MACE-MPA-0 (machine-learned potential) predicts that cubic antiperovskite OPbSr3 has a volume of 28.0 Å³ per atom. As measured, it has a volume of 27.32 Å³/atom (diffraction). r2SCAN gives the (010) surface of Li3AlGa2S3Se3 (space group Cm) (16.5 Å film) an ionization potential of 5.70 eV. PBEsol predicts that a Ti substitutional on Nb (next to 3 C and 3 N) in C2N3Nb5 (space group P-6m2) (5% Ti) has a density of states within about 0.4 eV of the Fermi level of 0.451 states/eV per atom. RPBE gives the (100) surface of Pd2GeSi (space group P21) (4.9 Å film) (remark: doubtful: it includes the strain energy of another functional's geometry) a surface energy of 0.35 J/m². PBEsol predicts that Ba2BiO6Sb (space group P4/mmm) has a volume of 15.8 Å³ per atom. Measurements on Ba2BiO6Sb (R-3) find a volume of 15.66 Å³/atom (diffraction). PBEsol gives the (101) surface plane of CoMo2 (space group I4/mcm) (7.4 Å film) a surface energy of 3.30 J/m². PBE gives rock-salt scandium nitride (space group Fm-3m) a density of states within about 0.4 eV of the Fermi level of 0.033 states/eV per atom. PBEsol gives a two-dimensional (2D) nanosheet of ordered GaTe0.5S0.5 (remark: doubtful) an electron affinity of 4.54 eV.